DFT results

formula  space group  system  method  calculated least direct gap [eV]  expt.
GaYBa₂Te₅  Cmc2₁  -  DFT-r2SCAN  0.78  band gap = 1.08 eV (powder, diffuse reflectance)
rutile-type RuO₂  -  -  r2SCANh  0.35  -
B₆P  R3̄m  r2SCAN-optimized structure  G0W0 from r2SCAN  3.63  -
Cd₄P₂I₃  Pbca  -  r2SCAN-L  1.71  -